Computed values

At the HSEsol level, BiSF (space group P6₃mc) shows a calculated smallest direct gap of 2.586 eV. At the HSE06 hybrid DFT level, TaScSrBaO₆ (space group Cm) shows a calculated smallest direct gap of 4.843 eV. At the HSE06 hybrid DFT level, Al₂GaN₃ (space group Imm2) (20 GPa) shows a calculated smallest direct gap of 4.669 eV. As measured, Al2GaN3 (alloy, P63mc) has a band gap of 4.87 eV (film, optical transmittance and reflectance). According to r2SCAN meta-GGA, Mg8SeSTe6 (space group Pm) (+1% uniaxial strain along [010]) has a calculated smallest direct gap of 3.082 eV. At the optB88-vdW level, BaSrBiBr (space group R-3m) shows a calculated smallest direct gap of 1.690 eV. At the evGW0@PBEsol level, scheelite-type WBaO₄ shows a calculated smallest direct gap of 7.553 eV. At the DFT-LDA level, Sn₂Fe₃Nb₂ (space group R3m) (lattice fixed to that of Nb₂Ru₃Sn₂) shows a calculated smallest direct gap of 0.507 eV. At the vdW-DF3-opt1 level, BiLiF₆ (space group P312) shows a calculated smallest direct gap of 2.604 eV. According to DFT (PBEsol), Cd₃Zn₂S₂Te₃ (space group Imm2) has a calculated smallest direct gap of 0.516 eV. At the HSE12s level, HgAg₂GeSSe₃ (space group Cm) (under biaxial strain of +1% in the (001) plane, other dimensions fixed) shows a calculated smallest direct gap of 0.808 eV. At the GW (G0W0@r2SCAN) level, KNaMg2Bi2 (space group P4mm) shows a calculated smallest direct gap of 1.022 eV. According to MS2, TlSrSCl (space group R3m) (on the lattice of KSrSCl) has a calculated smallest direct gap of 2.647 eV. At the r2SCAN+SOC level, Zn₂Ge₂P₃As (space group C2) shows a calculated smallest direct gap of 1.492 eV. According to RS-DDH, Zn₂PBr (space group I4̄2d) has a calculated smallest direct gap of 3.028 eV. At the HSE06 hybrid DFT level, SnMg₂SiN₄ (space group I4̄2m) (ε_[100] = -4.5%, uniaxial) shows a calculated smallest direct gap of 3.223 eV. At the r2SCAN+D3(BJ) level, TiZrHfO₆ (space group P3m1) shows a calculated smallest direct gap of 2.785 eV.